Calculated properties

crystal & symmetry & system & observed & functional & remark & result \\
\hline
Pt5Ni & Cmmm & (010) surface, 17.4 Å film & - & r²SCAN & doubtful & surface formation energy 1.90 J m⁻² \\
RuVW & P4/nmm, #129 & (100)-oriented surface, thickness t = 4.5 Å & - & LDA+SOC & - & work function φ 4.29 eV \\
YPd8Ga4 & C2/m & neutral Pd interstitial, 26-atom cell & - & r²SCAN & - & N(E) within ~0.4 eV of EF 0.359 states/eV per atom \\
Cu2RuSc8 & C2/m, #12 & (110)-oriented surface, thickness t = 4.5 Å & - & HSE & doubtful: it includes the strain energy of another functional's geometry & surface formation energy 1.43 J m⁻² \\
MgMo2Si2 & P4/mbm, #127 & - & - & HISS & - & N(E) within ~0.4 eV of EF 0.061 states/eV per atom \\
alpha-NiS & - & - & volume 13.71 Å³/atom (300 K, diffraction) & r²SCAN & - & volume 13.1 Å³/atom \\
Cu4PdZn5 & - & slab cut parallel to the (110) plane, thickness ≈ 8 Å, Cd substituted for the outermost Zn & - & HSE & doubtful & N(E) within ~0.2 eV of EF 0.305 states/eV per atom \\
Al2Au5Zn2 & C2/m, #12 & (110)-oriented surface, thickness t = 8.2 Å & - & rev-vdW-DF2 & - & work function φ 4.90 eV \\
MgCd4SeTe4 & Cm & - & - & GGA-PBEsol & - & E_form -0.50 eV atom⁻¹ \\
Br2Cl4Rb2Ti & I4/mmm, #139 & (100)-oriented surface, thickness t = 14.3 Å & - & HSE & - & mean nearest-neighbour (NN) spacing 2.636 Å; film thickness measured between the outermost atomic centers 14.19 Å; shortest interatomic distance 2.289 Å \\
cubic F6GeK2 & - & (110)-oriented surface, thickness t = 5.8 Å & - & r2SCAN+D3(BJ) & - & theoretical Eg^dir 7.495 eV \\
Ag2Cu5NiRu4 & Cm, #8 & - & - & GGA-PBEsol & - & volume 13.1 Å³/atom \\
AgCdInS3 & Cm, #8 & (010)-oriented surface, thickness t = 4.1 Å & - & HISS & - & theoretical Eg^dir 3.058 eV \\
Pt3Te2 & R32, #155 & (10-10)-oriented surface, thickness t = 7.8 Å & - & r²SCAN & - & mean nearest-neighbour (NN) spacing 2.565 Å; film thickness measured between the outermost atomic centers 7.138 Å; shortest interatomic distance 2.529 Å \\
Sr2CaAu2 & P4/mbm & Ta substituting for Ca, 1 in 6 & - & GGA-PBEsol & - & N(E) within ~0.4 eV of EF 0.658 states/eV per atom \\
Cu6Pd & R-3m, #166 & neutral antisite Pd on the Cu sublattice (site 3 of 3), 28-atom supercell & - & r²SCAN & - & maximum host-atom displacement 0.139 Å \\